DFT (PBEsol) run on orthorhombic TiNiAl4 (space group #38), +4.5% shear, axes [100] and [001] finished: calculated energy band gap = 0.00 eV
HSE06@PBE run on monoclinic Ge2SSe (space group #11), +1.5% [010] uniaxial strain (remark: doubtful: the step to a band edge, which was taken from another method's bands, may not hold here) finished: calculated energy band gap = 1.39 eV [experimental value: unstrained Ge2SSe (alloy, Pnma): band gap = 1.38 eV (polarised absorption and photoreflectance)]
r²SCAN+D3(BJ) run on monoclinic TiSnTe4 (space group #10), under 4 GPa pressure finished: calculated energy band gap = 0.00 eV
HSE06@PBE run on tetragonal Mg2SnSiN4 (space group #82), biaxially strained by +1.5% in the (001) plane finished: calculated energy band gap = 3.30 eV
DFT (PBE) run on SiSn (space group Cm), -3% uniaxial strain along [010], other dimensions held finished: calculated energy band gap = 0.00 eV
PBE+D3(BJ) run on rhombohedral Ag3AsSe3 (space group #161) finished: calculated energy band gap = 0.47 eV
DFT (PBEsol) run on hexagonal H4AsF (space group #186) finished: calculated energy band gap = 5.00 eV
DFT-LDA run on trigonal AlB3N2P2 (space group #156), biaxially strained by +2.4% in the (0001) plane finished: calculated energy band gap = 0.00 eV
rVV10 run on trigonal AlBNAs (space group #156) finished: calculated energy band gap = 0.00 eV
HSE06+D3(BJ) run on rhombohedral InGaO3 (space group #148), +1.6% [0001] uniaxial strain finished: calculated energy band gap = 3.39 eV [experimental value: unstrained InGaO3 (β-Ga2O3 type, C2/m): band gap = 3.3 eV (approximate)]
WC run on monoclinic AlNbO4 (aluminium niobate) (space group #13) finished: calculated energy band gap = 3.11 eV
HSE06@PBE run on cuprite-type argentous oxide (space group #224) finished: calculated energy band gap = 1.22 eV [experimental value: band gap = 1.2 eV]